Within DFT-PBEsol, the (010) surface of Mg4La2IrRh [Amm2] (8.3 Å film) is found to have a DOS within ~0.2 eV of E_F of 0.726 states/eV per atom. A (100)-oriented surface of niobium iridium silicide (Nb2IrSi2) [P4/mbm] (6.1 Å thin film) was studied in DFT-PBEsol, where its DOS within ~0.2 eV of E_F equals 0.700 states/eV per atom. A thin film exposing the (110) face of lithium nickel silicide (LiNi2Si) (approximately 10 Å thick) was studied in DFT-PBEsol, where its DOS within ~0.2 eV of E_F equals 0.547 states/eV per atom. A (10-11)-oriented surface of LaV6Sn6 intermetallic [P6/mmm] (4.2 Å thin film) was studied in BLYP, where its DOS within ~0.2 eV of E_F equals 0.959 states/eV per atom, its spin polarization near the Fermi level equals 0.36 % and its largest local spin magnetic moment μ_spin equals 0.573 μB. A (10-10)-oriented surface of LuIrAl intermetallic [P-62m] (17.9 Å thin film) was studied in vdW-DF-C09, where its DOS within ~0.2 eV of E_F equals 0.659 states/eV per atom. A (100)-oriented surface of ZrNbGa intermetallic [P4/nmm] (7.6 Å thin film) was studied in r²SCAN+D3(BJ)-ATM, where its DOS within ~0.2 eV of E_F equals 0.846 states/eV per atom. A thin film exposing the (110) face of MgCo3Al2 intermetallic (~8 Å thick, outermost Al replaced by Ga) was studied in DFT-HSE06, where its DOS within ~0.2 eV of E_F equals 0.181 states/eV per atom, its spin polarization near the Fermi level equals 24.49 % and its largest local spin magnetic moment μ_spin equals 1.907 μB. a (11-20)-oriented Ta3HfC2As2 surface [P3m1] (6.6 Å thin film) was studied in DFT-r2SCAN, where its DOS within ~0.2 eV of E_F equals 0.485 states/eV per atom. Within HSE12s, a (11-20)-oriented surface of AgInSn intermetallic [R3m] (6.7 Å thin film) (remark: doubtful) is found to have a DOS within ~0.2 eV of E_F of 0.216 states/eV per atom. Within DFT-PBEsol, a thin film exposing the (110) face of tantalum niobium silicide (TaNbSi) (approximately 9 Å in thickness, {112}-oriented in the parent tetragonal frame, tungsten in place of the outermost tantalum) is found to have a DOS within ~0.2 eV of E_F of 0.771 states/eV per atom. A (101)-oriented surface of Hf4MoPd intermetallic [P4/mmm] (9.4 Å thin film) was studied in r²SCAN+SOC, where its DOS within ~0.2 eV of E_F equals 1.203 states/eV per atom. A thin film exposing the (010) face of scandium nickel arsenide (Sc2NiAs) (about 9 Å thick, orientation given in the ordered crystal's axes, with palladium in place of the outermost nickel) was studied in DFT-PBEsol, where its DOS within ~0.2 eV of E_F equals 0.838 states/eV per atom, its spin polarization near the Fermi level equals 5.50 % and its largest local spin magnetic moment μ_spin equals 0.184 μB. Within DFT-r2SCAN, a thin film exposing the (010) face of NbTa2AsP2 (~15 Å thick ({10-10} of the parent hexagonal lattice)) is found to have a DOS within ~0.2 eV of E_F of 0.306 states/eV per atom. Within DFT-PBEsol, the (100) surface of LaTaGe [P4/nmm] (6.1 Å film) is found to have a DOS within ~0.2 eV of E_F of 1.145 states/eV per atom. Within DFT-r2SCAN, CuInGa3 intermetallic [P21/m] is found to have a DOS within ~0.2 eV of E_F of 0.301 states/eV per atom. Measurements on FeAl (Pm-3m) find an ordered moment of 0 μB (for Fe). Within SCAN+rVV10, FeAl intermetallic [Imma] is found to have a DOS within ~0.2 eV of E_F of 0.601 states/eV per atom, a mean Fermi speed of 3.734 10⁵ m/s, a spin polarization near the Fermi level of -55.24 % and a largest local spin magnetic moment μ_spin of 2.351 μB.